Simulation summary

revPBE+D3(BJ) predicts that ordered Mg0.5Zn0.5O (P4/mmm) (ε_biax = -2.25% in the (100) plane) has an energy relative to the unstrained structure of 10.81 meV atom⁻¹ and an average of the two in-plane principal stresses (tension taken as positive) of -8.319 GPa.
As measured, unstrained TiMn2 (P63/mmc) has a volume of 13.27 Å³/atom (diffraction). PET-OMat-S (machine-learned potential) predicts that TiMn2 (P63/mmc) (-2.25% biaxial strain in the (0001) plane) has a mean atomic volume of 12.3 Å3/atom.
Experimentally, CoF2 (P42/mnm) has a volume of 11.69 Å³/atom (diffraction). r2SCAN meta-GGA predicts that CoF2 (P42/mnm) has a mean atomic volume of 11.5 Å3/atom.
PBE+U predicts that LiCrGeO4 (Pnma) has a net magnetization of 0.43 μ_B/atom.
DFT (PBEsol) gives IrCu3 (Cmmm) a ΔEf of 0.14 eV/atom.
DFT (PBE) gives ordered Sn0.5Ge0.5C7 (P-42m) a ρ of 4.866 g/cm³, an average nearest-neighbor distance of 1.684 Å, a length of lattice vector a of 3.941 Å, a cell length c of 7.900 Å and an average distance from the C site to its 4 nearest neighbors of 1.690 Å.
DFT (PBEsol) gives ZnCdSb2O7 (Imma) a ρ of 6.691 g/cm³, an average nearest-neighbor distance of 2.021 Å, a length of lattice vector a of 7.150 Å, a cell length b of 7.241 Å, a cell length c of 10.22 Å and an average distance from the Sb site to its 6 nearest neighbors of 1.968 Å.
PET-MAD-S 1.6 (machine-learned potential) predicts that Ge2ZrSiO6 (Pmm2) has a mean atomic volume of 12.4 Å3/atom.